DFT results

Task: estimate the r²SCAN result for orthorhombic Na$_2$O$_6$TeZn$_2$ (space group #20).
Answer: volume 12.1 Å³/atom

Task: estimate the r²SCAN result for monoclinic H$_4$MgTa$_3$ (space group #10).
Answer: density 11.24 g/cm³, energy above competing phases 177 meV/atom, cohesive energy 4.42 eV/atom and states at Fermi level 0.27 per eV per atom

Task: estimate the r²SCAN, of the electrons alone, at long wavelengths result for tetragonal O$_3$PTl (space group #114).
Answer: birefringence 0.001 and refractive index 1.847

Q: What does r²SCAN give for rhombohedral AsCdTe$_3$Tl (space group #160)?
A: The energy of formation is -0.23 eV/atom.

Task: estimate the r²SCAN+rVV10 result for tetragonal Br$_2$Cl$_4$Rb$_2$Zr (space group #87).
Answer: net moment 0.00 μB/atom

Task: estimate the r²SCAN result for LiPtBe2 (space group F-43m).
Answer: energy of formation -0.35 eV/atom

Task: estimate the r²SCAN result for orthorhombic AuLaO$_3$ (space group #62).
Answer: volume 14.8 Å³/atom
When AuLaO3 (Pbcm) is measured, the volume is 15.02 Å³/atom (diffraction).

Q: What does r²SCAN+rVV10 give for trigonal AgF$_6$NaTi (space group #149)?
A: The net moment is 0.00 μB/atom.

Q: What does GGA-PBE give for rhombohedral InTe (space group #166)?
A: The net moment is 0.00 μB/atom.

Task: estimate the r²SCAN result for wurtz-stannite CdGeLi$_2$O$_4$.
Answer: density 4.70 g/cm³, energy above competing phases -23 meV/atom and cohesive energy 4.37 eV/atom

Q: What does the learned potential PET-MAD, at its own relaxed structure and not DFT's give for Hf2Zr2TeSe (space group P-6m2)?
A: The volume in a learned potential, at its own relaxed structure is 22.81 Å³ per atom, the formation energy in a learned potential, at its own relaxed structures is -0.770 eV per atom and the energy above rivals in a learned potential, at its own relaxed structures is 107 meV per atom.

Q: What does r²SCAN give for RbNdO2 (space group R-3m)?
A: The density is 5.75 g/cm³ and the energy above competing phases is -109 meV/atom.